Simulation summary

With PBEsol+D3, we obtain for the (1 0 0) In3P2As surface in I-4m2, no. 119 (film 8.5 angstroms in thickness) an ionization potential of 5.05 eV.
Calculations on the (100) surface of anatase HfO2 in I41/amd (4.0 Å film) with r2SCAN meta-GGA yield a mean distance to the nearest neighbour of 1.964 Å, a distance between the film's outermost nuclei of 2.276 Å and a shortest distance between two atoms of 1.915 Å.
With r2SCAN meta-GGA, we obtain for a neutral lithium vacancy (site 1 of 2) in Li2ZrTeO6 in R3, no. 146 (40-atom supercell) a mean outward shift of the defect site's first shell of neighbours of 0.122 Å and a largest shift of a host atom of 0.129 Å.
Calculations on an antimony substitutional on germanium in CGeSi6 in P3m1, no. 156 (substituted fraction x = 1/4) with DFT (PBE) yield a density of states within about 0.4 eV of the Fermi level of 0.118 states/eV per atom.
Calculations on NaBi in P4/mmm with MACE-MPA-0 (machine-learned potential) yield a volume of 29.4 Å³/atom.
Calculations on the (1 1 0) face of ferrite (elemental iron) (film 10.0 angstroms in thickness) with DFT (PBE) yield a surface energy of 2.44 J/m2. In the lab, Fe (bcc, Im-3m) shows a mean surface energy of 2.1 J/m².
With DFT (PBE), we obtain for the (11-20) ordered Cd0.5Hg0.5S surface in P3m1, no. 156 (film 8.3 angstroms in thickness) (remark: doubtful: it includes the strain energy of another functional's geometry) a surface energy of 0.22 J/m2.
Calculations on the (0 1 0) ordered Ta0.5Nb0.5As0.5P0.5 surface in Imm2, no. 44 (film 8.5 angstroms in thickness) with PET-OMat-S (machine-learned potential) yield a surface energy of 2.42 J/m2.
Calculations on MgZn2O3 in P3m1, no. 156 with HSE06 hybrid DFT yield a calculated widest gap near the Fermi level of 2.927 eV and a calculated gap between filled and empty levels of 2.927 eV. In experiments on MgZn2O3 (alloy, P63mc), the band gap is 3.99 eV (film, optical transmission).
Calculations on a copper substitutional on zinc (site 2 of 3) in MgCd2Zn3O6 in P3m1, no. 156 (substituted fraction x = 1/9) with DFT (PBE) yield a lattice constant a of 3.390 Å, a lattice constant c of 16.64 Å, a mean distance from the doped site to its 4 nearest neighbours of 2.027 Å and a change in volume per atom of -0.123 %.
With DFT (PBEsol), we obtain for a neutral potassium vacancy in orthorhombic potassium niobium oxide (30-atom supercell) (remark: doubtful) a net spin moment of the cell of 0.324 μB and a largest spin moment on one atom of 0.029 μB.
Calculations on a phosphorus substitutional on sulfur in ZrSSe in C2/m, no. 12 (substituted fraction x = 1/12) with PBE+D3(BJ) yield a substitution energy of 2.48 eV.